Simulation summary

Measurements on MnRhCoGa (alloy, Fm-3m) find a saturation moment per atom of 0.8475 μB (5 K, SQUID magnetometry). LDA predicts that the Mn-Rh-Co-Ga compound MnRhCoGa in F$\bar{4}$3m, #216 has a net magnetization of 1.02 μB/atom.